Simulation summary

When KBO2 in R-3c, rhombohedral is calculated with r²SCAN0, the V/N is 14 Å³/atom. Measurements on it find a volume of 14.37 Å³/atom (diffraction). When Cr2AlC MAX phase is calculated with BLYP, the C33 is 312 GPa, the C44 is 110 GPa and the C66 is 120 GPa. We ran rev-vdW-DF2 on Ge-I (remark: without LO-TO splitting) and found that its maximum zone-center phonon frequency (no LO-TO splitting) is 277 cm^-1. Experiment gives Ge (Fd-3m) a highest zone-centre phonon of 301 cm⁻¹ (diamond type, Raman scattering). When half-Heusler ZrNiSn in F-43m is calculated with rVV10, the formation enthalpy is -0.6 eV per atom. We ran r²SCAN+rVV10 on Ga4SnS7 in Pc and found that its a-axis length is 7.262 angstrom, its length of lattice vector b is 6.357 angstrom, its c-axis length is 12.417 angstrom and its angle β between lattice vectors a and c is 106.63 degrees. In experiments on it, a = 7.269, b = 6.361, c = 12.408 Å (293 K, X-ray diffraction, on the paper's own axes). We ran LC-ωPBE on marcasite-type OsP2 in Pnnm, orthorhombic (structure relaxed at the r²SCAN level) and found that its computed minimum direct band gap is 6.00 eV. When rutile-type CrO2 is calculated with vdW-DF-cx, the Cr spin moment is 1.73 Bohr magnetons. When monoclinic WO2 is calculated with r²SCAN+D4, the net spin moment is 0.0 μ_B/atom. When CaI2 in P-3m1, trigonal is calculated with OFR2, the formation enthalpy is -1.7 eV per atom. In experiments on it, the formation enthalpy is -536.4 kJ/mol (quoted from a thermochemical compilation). When WB4 in P63/mmc is calculated with r²SCANh, the isotropic shear modulus is 236 GPa, the Young's modulus (isotropic average) is 566 GPa, the ν (polycrystalline) is 0.198, the C11 is 595 GPa, the C12 is 126 GPa and the C13 is 101 GPa. When RbSb in P2_12_12_1, orthorhombic is calculated with r²SCAN, the a-axis length is 7.272 angstrom, the length of lattice vector b is 7.431 angstrom and the c-axis length is 12.951 angstrom. Measurements on it find a = 7.315, b = 7.197, c = 12.815 Å (on the paper's own axes). When rock salt MnO is calculated with GGA-PBE, the formation enthalpy is -1.3 eV per atom. Measurements on it find a formation enthalpy of -385.2 kJ/mol (powder, tabulated thermochemical value). When columbite-type MgNb2O6 is calculated with r²SCAN+D3, the εs is 21. As measured, MgNb2O6 (Pbcn) has a static permittivity of 21.4 (ceramic, at microwave frequency). We ran revPBE+D3 on Li2Pt3B in P4332 and found that its V/N is 13 Å³/atom. When it is measured, the volume is 12.84 Å³/atom (diffraction). When RbTbSe2 in R-3m, rhombohedral (structure relaxed with r2SCAN+rVV10) is calculated with an optimally tuned hybrid (remark: 4f levels left out), the computed band-gap energy is 3.4 eV. We ran rev-vdW-DF2 on LaPt in Cmcm and found that its formation enthalpy is -1.2 eV per atom. Measurements on it find a formation enthalpy of -199 kJ/mol (298 K, high temperature calorimetry). When CsMnBr3 in P6_3/mmc, hexagonal is calculated with vdW-DF3-opt2, the K0 is 19 GPa. When B2 TlBr (structure relaxed with r2SCAN+rVV10) is calculated with HSE, the computed minimum direct band gap is 2.46 eV. In the lab, it shows a smallest direct gap of 3.05 eV (optical). When orthorhombic EuF3 is calculated with BLYP, the V/N is 14 Å³/atom. When it is measured, the volume is 12.74 Å³/atom (diffraction). When tetragonal CsO2 is calculated with BLYP, the net spin moment is 0.3 μ_B/atom. When chalcopyrite ZnSiAs2 in I-42d (on the r2SCAN structure) is calculated with GGA-PBEsol (remark: on the structure from r²SCAN, of the electrons alone, at long wavelengths), the optical index n is 3.61 and the birefringence Δn is 0.0449. Experiment gives it a refractive index of 3.1 (experimental value quoted from a compilation). When CuSO4 in Pnma, orthorhombic is calculated with revPBE+D3, the V/N is 12 Å³/atom. When CuSO4 (Pnma) is measured, the volume is 11.27 Å³/atom (100 K, diffraction). When B20 PdGa is calculated with r²SCAN+D3, the P-wave velocity is 4.87 km/s, the transverse sound velocity vt is 2.44 km/s and the Debye temperature θD is 335 K. We ran RPBE on spinel CdFe2O4 in Fd-3m, cubic (remark: in its own antiferromagnetic order) and found that its net spin moment is 0.0 μ_B/atom.